- Sr2LaInTe4 [P2/m], neutral Te vacancy (next to 1 In, 2 La and 3 Sr), 32-atom cell: DFT (r2SCAN) mean outward NN displacement Δr around the defect -0.049 angstrom, max. displacement of host atoms 0.700 angstrom
- chalcopyrite copper aluminum ditelluride, point defect Ge_Cu, substituted fraction x = 1/8: PET-OMat-S (machine-learned potential) energy of substitution 1.68 eV
- Mg2YAg [F-43m]: r²SCAN+D3(BJ)+SOC calculated energy gap 0.00 eV
- Cs3Bi2Cl9 (cesium nonachlorodibismuthate) [P321], (0001)-oriented surface, t_film = 9.4 Å: MS0 ionization potential 6.49 eV
- Bi5SbSe3Te6, neutral point defect V_Te (site 5 of 6) in a sheet, simulation box of 30 atoms: hybrid DFT (HSE06) (remark: doubtful) ionization potential 4.94 eV
- SrMgPd2 (11-20) surface [R-3m], t_film = 9.0 Å: vdW-DF-C09 (remark: doubtful) DOS near EF (about ±0.2 eV) 0.369 states/eV per atom
- CaLa2CoBi [P4/mmm], neutral point defect V_La, simulation box of 30 atoms: HSE12 DOS near EF (about ±0.4 eV) 0.419 states/eV per atom
- RbO8 [P-1], point defect Ba_Rb, x_Ba = 16.7%: rVV10 DOS near EF (about ±0.4 eV) 0.388 states/eV per atom
- Sr3Si2As4 (001) surface [C2/c], t_film = 6.2 Å: hybrid DFT (HSE06) calculated minimum direct band gap 1.780 eV
- LaGe3 [R-3m]: WC DOS near EF (about ±0.4 eV) 0.467 states/eV per atom
- Sr3As2 (strontium arsenide) [P-3m1], (0001)-oriented surface, t_film = 20.2 Å: DFT (PBEsol) mean nearest-neighbor separation 3.129 angstrom, film thickness (nucleus to nucleus) 17.51 angstrom, minimum distance between any two atoms 3.067 angstrom
- TiTaC2 [P-3m1]: DFT (LDA) DOS near EF (about ±0.4 eV) 0.276 states/eV per atom
- ordered Cs0.5Rb1.5NiBi2 [Amm2]: PET-OMat-S+D3(BJ) (machine-learned potential) bulk modulus B 17 GPa
- Ti2Ge [P63/mmc]: r²SCAN+D3(BJ)+SOC volume 15.3 Å^3/atom
- Ta8Ru (110) surface [I4/mmm], t_film = 13.8 Å: r²SCAN+SOC DOS near EF (about ±0.2 eV) 0.960 states/eV per atom
- Ca4PtAu [C2/c]: hybrid DFT (HSE06) calculated energy gap 0.00 eV
- W5MoAl2 [P-4m2], neutral Al vacancy, 32-atom cell, from the pure elements: DFT (PBEsol) defect formation energy 3.76 eV
- K4ZnSb2 [R-3m], (10-10) surface, 8.6 Å film: DFT (LDA) CBM depth below vacuum 2.18 eV
- HfCrFeAl [F-43m]: DFT (r2SCAN) enthalpy of formation -0.24 eV per atom
- Na2CdBr4 [Cmmm], point defect Pb_Na, substituted fraction x = 1/8: hybrid DFT (HSE06) calculated largest gap near EF 3.845 eV, calculated highest occupied to lowest unoccupied eigenvalue gap 0.000 eV
- Mg4PdPtH8 [Cmmm]: TM DOS near EF (about ±0.4 eV) 0.097 states/eV per atom
- HfZrTiS6 [P3m1], point defect P_S (site 1 of 6), substituted fraction x = 1/24: r²SCAN+D3(BJ) energy of substitution 2.95 eV
- TiCuAl2 (11-20) surface [R-3m], t_film = 5.6 Å: hybrid DFT (HSE06) DOS near EF (about ±0.2 eV) 0.411 states/eV per atom
- MnFe2F8 [I-42m]: CHGNet 0.3.0 (machine-learned potential) (remark: not the ground state) C11 130.8 GPa, C12 80.32 GPa, C13 68.17 GPa, C33 95.92 GPa, C44 18.88 GPa
- ordered Ga0.625Al0.375P0.375As0.625 [P3m1], neutral point defect Ga_Al (next to 3 As and 1 P), simulation box of 48 atoms: DFT (r2SCAN) mean outward NN displacement Δr around the defect -0.001 angstrom, max. displacement of host atoms 0.003 angstrom
- Ru2Si [Pnma]: HSE12s DOS near EF (about ±0.4 eV) 0.506 states/eV per atom
- SnTe (tin telluride) [P63/mmc], (11-20)-oriented surface, t_film = 10.8 Å: DFT (PBEsol) DOS near EF (about ±0.2 eV) 0.236 states/eV per atom
- ordered PbS0.5Se0.5 [P4mm], point defect Cl_S, substituted fraction x = 1/8: PET-MAD-S 1.6 (machine-learned potential) energy of substitution -0.45 eV
- SnWO5 [C2], point defect Bi_Sn, substituted fraction x = 1/4: GAM calculated largest gap near EF 0.963 eV, calculated highest occupied to lowest unoccupied eigenvalue gap 0.000 eV
- Au3Ag2Zn2 (001) surface [C2/m], t_film = 12.6 Å: r²SCAN+D3(BJ)-ATM+SOC (remark: doubtful: it includes the strain energy of another functional's geometry) γ_surf 1.44 J m-2
- ordered W0.5Mo0.5Se2 [R3m], neutral point defect V_Mo, simulation box of 24 atoms: HSEsol+SOC calculated largest gap near EF 0.548 eV, calculated highest occupied to lowest unoccupied eigenvalue gap 0.052 eV; vs observed: W0.5Mo0.5Se2 (monolayer, P63/mmc): optical gap = 1.65 eV (monolayer, 12 K, photoluminescence)
- ordered InAs0.4Sb0.6 [Imm2]: r²SCAN+D3(BJ)-ATM+SOC (remark: doubtful: it includes the strain energy of another functional's geometry) enthalpy of formation -0.26 eV per atom